First-principles data

[OFR2] Sn2BiScCa2O9 (Cmmm, no. 65) (remark: doubtful: it includes the strain energy of another functional's geometry): formation energy = -2.19 eV/atom
[PET-MAD-S 1.6 (machine-learned potential)] GaBi2S4I (C2/m, no. 12): bulk modulus = 32 GPa
[DFT-HSE06] HfCuMgO4 (Imma, no. 74): largest spin moment on one atom = 0.804 μB
[PBE+U] Ni2BaGe2O8 (P-3, no. 147): largest spin moment on one atom = 2.120 μB
[MACE-MPA-0 (machine-learned potential)] MgPb5Se3Te3 (P3m1, no. 156): formation energy = -0.57 eV/atom
[r2SCAN+rVV10] GaNi5P (P4/mmm, no. 123): volume = 11.1 Å³/atom
[DFT-HSE06] UAg2O4 (I4/mmm, no. 139): calculated band gap = 2.56 eV
[DFT (LDA)] CuNb2 (P6_3/mmc, no. 194): density of states within about 0.2 eV of the Fermi level = 0.919 states/eV per atom
[DFT-r2SCAN] Al8PAs3Sb4 (C2): formation energy = -0.43 eV/atom
[SevenNet-0 (machine-learned potential)] Al4Ni3Ru2Ta (P4mm, no. 99): bulk modulus = 194 GPa
[DFT-PBEsol] FeCo2Ni5 (Cmmm): density of states within about 0.2 eV of the Fermi level = 1.224 states/eV per atom, spin polarisation near the Fermi level = -73.06 %, largest spin moment on one atom = 2.631 μB
[SevenNet-0 (machine-learned potential)] CoRh2Se4 (C2/m): volume = 17.7 Å³/atom
[DFT-HSE06] ScCsS2 (P6_3/mmc, no. 194): lowest optical phonon at the zone centre (negative if imaginary) = 47.78 cm⁻¹
[PET-MAD-S 1.6 (machine-learned potential)] InCuSeS (P-4, no. 81): bulk modulus = 63 GPa
[MEAM (force field)] CuAg (R-3m, no. 166), -0.75% strain applied along the [0001] axis: volume = 14.7 Å³/atom
[PET-OMAD-S (machine-learned potential)] TiMoPtSi3 (Amm2), -1.2% uniaxial strain along [001]: volume = 14.1 Å³/atom
[rMS-RPBEl] Cd2SnGeBi4 (Ama2, no. 40) (remark: doubtful: it includes the strain energy of another functional's geometry): formation energy = 0.14 eV/atom
[HSE12s] ω-Ti, -0.5% strain applied along the [0001] axis (remark: doubtful: the average over energy may be far from the value at the Fermi level itself, and can even change the other way): density of states within about 0.2 eV of the Fermi level = 0.485 states/eV per atom
[TPSS] hexagonal close-packed Ta: density of states within about 0.2 eV of the Fermi level = 1.279 states/eV per atom, mean Fermi velocity = 4.851 10⁵ m/s
[LDA (VWN)] InNiY (C2/m, no. 12): calculated band gap = 0.00 eV
[r2SCAN+rVV10] CrTl (Fd-3m): calculated band gap = 0.00 eV
[r2SCAN+D3(BJ)] SnZrHfS3Se3 (Cm, no. 8): hole mass (harmonic mean over directions) = 0.511 m_e, median energy of the optical transitions = 4.306 eV
[DFT-HSE06] IrKS2 (R-3m, no. 166): elastic constant C33 = 91.70 GPa, elastic constant C44 = 35.45 GPa, Poisson's ratio (Hill average) = 0.259, longitudinal speed of sound in a polycrystal = 4.741 km/s, transverse speed of sound in a polycrystal = 2.705 km/s, elastic Debye temperature = 330.1 K
[evGW0@r2SCAN] MgSiN2 (Cm), on the lattice of MgGeN2: calculated smallest direct gap = 4.094 eV [experimental value: MgSiN2 (Pna21): smallest direct gap 6.35 eV (film, optical transmittance)]
[DFT-r2SCAN] NiAgCo2 (P4/mmm, no. 123): density of states within about 0.2 eV of the Fermi level = 0.980 states/eV per atom, spin polarisation near the Fermi level = -75.48 %, largest spin moment on one atom = 2.071 μB
[HSEsol] Pd6TiSc (P4/mmm, no. 123): calculated band gap = 0.00 eV
[DFT-r2SCAN] TiLiSe2 (R-3m, no. 166): magnetic moment = 0.25 μB/atom
[WC] Pb3Sn3C4Ge2 (Pmm2, no. 25): density of states within about 0.4 eV of the Fermi level = 0.155 states/eV per atom
[DFT-HSE06] tetragonal Nb5Ge3, +1% isotropic strain within the (100) plane: density of states within about 0.4 eV of the Fermi level = 0.353 states/eV per atom, energy relative to the unstrained cell = 4.220 meV/atom, mean in-plane stress, positive in tension = 4.014 GPa
[DFT-HSE06] Sn2ZrSSe5 (P3m1, no. 156): calculated band gap = 1.28 eV
[DFT-PBEsol] SrPdAl (P-62m): density = 5.643 g/cm³, mean distance to the nearest neighbour = 2.853 Å, lattice constant a = 7.140 Å, lattice constant c = 4.420 Å, mean distance from the Al site to its 12 nearest neighbours = 3.095 Å
[MS1] GaFe5Ti4 (P4/mmm, no. 123): formation energy = -0.45 eV/atom